DFT results

| compound | space group | case | method | result | experiment |
|---|---|---|---|---|---|
| ordered LiSr0.5Ca0.5P | P-3m1 | - | HSE06 | calculated direct gap E_g^dir 2.23 eV | - |
| (Cl3)(AsF6) | P2/c | - | r2SCAN+rVV10 | E_f -1.55 eV atom⁻¹ | - |
| EuNbO4 | I41/a | - | HSE06 | calculated VBM–CBM gap 3.38 eV | EuNbO4 (monoclinic fergusonite, C2/c): band gap 4.73 eV (powder, UV-vis diffuse reflectance) |
| Ba3TaAs3Te | P6_322 | spin polarization neglected | r²SCAN | calculated density 5.85 g/cc; cohesive energy 4.39 eV atom⁻¹ | - |
| TaRuB | Pmma | - | r²SCAN | calculated density 13.41 g/cc; energy relative to competing phases 15 meV atom⁻¹; cohesive energy 7.48 eV atom⁻¹; total DOS at the Fermi energy 0.53 per eV per atom | - |
| rhombohedral lanthanum nickel manganese oxide | R-3 | - | PBE | volume per atom 11.8 Å³/atom | - |
| sodium bismuth disulfide (NaBiS2) | C2/c | - | PBE | calculated density 5.00 g/cc; energy relative to competing phases 23 meV atom⁻¹; cohesive energy 3.17 eV atom⁻¹ | - |
| PaPt2Sn2 | P21/m | - | r²SCAN | calculated density 12.95 g/cc; energy relative to competing phases 139 meV atom⁻¹; cohesive energy 5.48 eV atom⁻¹; total DOS at the Fermi energy 0.61 per eV per atom | - |
| Cs2TlBiAs2 | Cmcm | - | r2SCAN+rVV10 | volume per atom 34.6 Å³/atom | - |
| TaGa4 | F-43m | - | r²SCAN | total magnetic moment per atom 0.00 Bohr magnetons per atom | - |
| TiVN2 | R-3m | - | PBE | largest atom-resolved magnetic moment 0.68 μB; magnetic polarization J 0.00 T; absolute spin polarisation at the Fermi level 0.0 %; energy of the lowest non-ferromagnetic order relative to the ferromagnetic state -15 meV per magnetic atom | - |
| Hg2SnS4 | I-4 | - | r2SCAN+rVV10 | gravimetric O2 uptake in the first step 4.9 % | - |